Computed values

According to r2SCAN, Mo14NbCu [#65] (under 6 GPa) has a lattice constant a of 6.262 Å, a lattice constant b of 8.848 Å, a lattice constant c of 8.826 Å, a density of 10.18 g/cm³, a mean distance to the nearest neighbour of 2.685 Å and a shortest distance from Mo to its first shell of neighbours of 2.674 Å. At the r2SCAN+rVV10 level, GaCuSc2O5 [#156] shows a lattice constant a of 3.159 Å, a lattice constant c of 12.03 Å, a density of 4.846 g/cm³ and a mean distance to the nearest neighbour of 2.025 Å. At the r2SCAN level, Ti3MoSi4 [Pm] (-4.5% biaxial strain in the (001) plane) shows a lattice constant a of 4.733 Å, a lattice constant b of 3.488 Å, a lattice constant c of 6.751 Å, a density of 5.244 g/cm³, a mean distance to the nearest neighbour of 2.393 Å and a shortest distance from Ti to its first shell of neighbours of 2.450 Å. According to PBEsol, Al3Co4Ge [#47] (-3% uniaxial strain parallel to [001]) has a lattice constant a of 2.974 Å, a lattice constant b of 3.920 Å, a lattice constant c of 7.747 Å, a density of 7.158 g/cm³, a mean distance to the nearest neighbour of 2.423 Å and a shortest distance from Al to its first shell of neighbours of 2.418 Å. At the HSE06+D3 level, C10H6S2 [#2] shows a lattice constant a of 5.798 Å, a lattice constant b of 7.713 Å, a lattice constant c of 9.699 Å, a density of 1.508 g/cm³ and a mean distance to the nearest neighbour of 1.220 Å. According to r2SCAN, Co5Ir2Pt3 [#156] (under biaxial strain of +1.5% in the (0001) plane) has a lattice constant a of 2.717 Å, a lattice constant c of 21.02 Å, a density of 15.63 g/cm³, a mean distance to the nearest neighbour of 2.541 Å, a shortest distance from Ir to its first shell of neighbours of 2.600 Å and a longest distance from Ir to its first shell of neighbours of 2.816 Å. According to r2SCAN+D3(BJ), C3F6 [P-1] (at 1 GPa) has a lattice constant a of 5.742 Å, a lattice constant b of 6.031 Å, a lattice constant c of 6.258 Å, a density of 2.418 g/cm³, a mean distance to the nearest neighbour of 1.326 Å and a shortest distance from F to its first shell of neighbours of 1.303 Å. At the PBEsol level, Ni5PdFe2 [#55] (under biaxial strain of -1% in the (001) plane) shows a lattice constant a of 4.992 Å, a lattice constant b of 9.970 Å, a lattice constant c of 3.576 Å, a density of 9.545 g/cm³, a mean distance to the nearest neighbour of 2.435 Å and a shortest distance from Fe to its first shell of neighbours of 2.409 Å. At the r2SCAN level, Mo4W5 [C2/m] shows a lattice constant a of 9.485 Å, a lattice constant b of 4.476 Å, a lattice constant c of 8.209 Å, a density of 15.17 g/cm³, a mean distance to the nearest neighbour of 2.735 Å and a β of the conventional cell of 125.1 °. According to r2SCAN+rVV10, C2H8MnN2O4Te2 [#14] (under 8 GPa) has a lattice constant a of 7.116 Å, a lattice constant b of 9.550 Å, a lattice constant c of 6.056 Å, a density of 3.585 g/cm³, a mean distance to the nearest neighbour of 1.181 Å and a mean distance from the Mn site to its 6 nearest neighbours of 2.149 Å. According to PBEsol, manganese distannide [#140] (+0.8% uniaxial strain parallel to [001]) has a lattice constant a of 6.494 Å, a lattice constant c of 5.361 Å, a density of 8.589 g/cm³, a mean distance to the nearest neighbour of 2.741 Å, a shortest distance from Sn to its first shell of neighbours of 2.772 Å and a longest distance from Sn to its first shell of neighbours of 3.431 Å. In experiments on unstrained MnSn2 (I4/mcm), a = 6.644, c = 5.421 Å (157 K, diffraction). According to r2SCAN, SnSi7C2Ge6 [R3m] (+0.8% biaxial strain in the (0001) plane) has a lattice constant a of 3.815 Å, a lattice constant c of 74.17 Å, a density of 4.130 g/cm³, a mean distance to the nearest neighbour of 2.235 Å, a shortest distance from Ge to its first shell of neighbours of 2.355 Å and a longest distance from Ge to its first shell of neighbours of 2.644 Å.